DFT results

formula  space group  system  functional  V/N [Å3/atom]  experiment
Al-Sc-In compound AlSc$_{2}$In  Pmmm, orthorhombic  -  MS-B86bl  21  -
tungsten(VI) oxide (WO$_{3}$)  P4/nmm, tetragonal  -  vdW-DF3-opt1  14  volume 13.83 Å³/atom (diffraction)
Rb2Cu2SSe  Amm2  -  LDA  29  -
ScAsS2  P1  -  PBEsol  23  -
B2 CoGa  Pm$\bar{3}$m, cubic  -  LAK  12  volume 11.92 Å³/atom (diffraction)
Lu-Zr compound LuZr$_{4}$  I4/m, tetragonal  -  r2SCAN+SOC  24  -
CaAl2Si2-type BaCd2As2  P-3m1  at 1 GPa  PET-OMat-S (machine-learned potential)  28  -
manganese dioxide (MnO$_{2}$)  Pnnm, orthorhombic  -  PET-OMat-S (machine-learned potential)  10  MnO2 (P42/mnm): volume 9.21 Å³/atom (diffraction)